crystal; space group; method; remark; calculated band-gap energy [eV]; experimental value
Mn3FeNi6; Pm; r2SCAN meta-GGA; -; 0.0; -
CdInGaSnP4; I-4; HSE06+D3; -; 1.6; -
orthorhombic InS; Pnnm; r2SCAN+rVV10; -; 1.4; band gap = 1.9 eV (orthorhombic)
HoCu3CrTi3O12; P1; r2SCAN+U; 4f levels left out; 0.6; -
orthorhombic Ba₂HfTe₂Se₂; Pbam, no. 55; HSE06 hybrid DFT; -; 1.4; -
monoclinic Sr₂ThNb₂WO₁₂; C2/c, no. 15; HSE06 hybrid DFT; -; 5.3; -
monoclinic Os₂GeP₂S; Pm, no. 6; HSE06 hybrid DFT; -; 1.2; -
Tl2AgBrCl2; I4/mmm; r2SCAN meta-GGA; -; 2.6; -
Nd2Ti2O7; P21; r2SCAN+U; 4f levels left out; 3.5; -
K2NiF4-type barium orthostannate; -; r2SCAN+rVV10; -; 3.5; -
chalcopyrite BeSiN2; I-42d; an optimally tuned hybrid; -; 5.7; -
rhombohedral V₇S₁₃; R3, no. 146; HSE06 hybrid DFT; -; 0.5; -
rhombohedral magnesium orthovanadate (Mg₃V₂O₈); R3̄m, no. 166; HSE06 hybrid DFT; -; 5.1; Mg3V2O8 (Cmce): optical gap = 3.85 eV (fundamental absorption boundary, optical absorption)
triclinic In₂Te₄S; P1̄, no. 2; HSE06 hybrid DFT; -; 1.2; -
trigonal SrZnSbI; P3̄m1, no. 164; HSE06 hybrid DFT; -; 0.6; -
orthorhombic CsRb₂InAs₂; Ibam, no. 72; HSE06 hybrid DFT; -; 1.0; -
ZnRh2O4; Fd-3m; HSE06 hybrid DFT; -; 2.9; band gap = 2.2 eV (spinel, approximate value)
tetragonal lithia (Li₂O); P4₂/mnm, no. 136; r2SCAN meta-GGA; -; 4.2; Li2O (Fm-3m): band gap = 8.0 eV
trigonal La₄InAl₃N₈; P3₁21, no. 152; HSE06 hybrid DFT; -; 3.5; -
CsCu3S2; P-3m1; HSE06 hybrid DFT; -; 2.7; -
rhombohedral Pd₂CuSn₄; R3̄m, no. 166; r2SCAN meta-GGA; -; 0.0; -
orthorhombic Hg₂CdSe₂S; Cmc2₁, no. 36; r2SCAN+rVV10; -; 0.1; -
monoclinic Ag₂CdSiTe₄; Pc, no. 7; HSE06+D3; -; 1.7; -
triclinic C₁₀H₁₇; P1̄, no. 2; HSE06+D3; -; 3.3; -
tetragonal SrAg₂O₄; I4₁/a, no. 88; r2SCANh; -; 2.2; -
orthorhombic ordered Cd₀.₅Zn₀.₅O; Pna2₁, no. 33; HSE06 hybrid DFT; -; 1.6; -
orthorhombic calcium orthoplumbate (Ca₂PbO₄); Pbam, no. 55; HSE06 hybrid DFT; -; 2.8; band gap = 2.94 eV (orthorhombic, powder)
Zr2NbC3; P63/mmc; GGA-PBEsol; -; 0.0; -
trigonal NiPtS₂Br₂; P3̄m1, no. 164; HSE06 hybrid DFT; -; 1.6; -
cubic KBaGeNbO₆; F4̄3m, no. 216; DD-r2SCANH with spin-orbit coupling; -; 5.1; -
orthorhombic FeSbO₃; Cmc2₁, no. 36; r2SCAN+U; -; 2.3; -
hexagonal RuSe; P6₃/mmc, no. 194; r2SCAN meta-GGA; -; 0.0; -